HfTa2H4 (space group I41/a) / r²SCAN+rVV10 / majority-minus-minority spin polarisation of the current 0.0 % / rms Fermi velocity 3.94 10⁵ m/s / smallest principal value of the plasma frequency tensor 3.24 eV / ρλ product 14.9 10⁻¹⁶ Ω m² / product of bulk resistivity and mean free path along the most favourable axis 13.4 10⁻¹⁶ Ω m² / resistivity–mean free path product along the least favorable axis 19.3 10⁻¹⁶ Ω m²
Tc2PdAl2 (space group I4/mmm) / anisotropic Eliashberg theory in PBEsol / T_c obtained by solving the anisotropic Eliashberg equations 0.0 K
KNaH2 (space group I41/amd) / HSE06+D3 / V/N 17 Å³ per atom
cubic yttrium oxide fluoride (space group F-43m) / HSE06 / calculated minimum direct band gap 7.58 eV / density 5.30 g/cc [experiment: YOF (R-3m): band gap 7.2 eV (powder); YOF (rhombohedral, R-3m): density 5.23 g/cm³ (powder, X-ray density, X-ray diffraction)]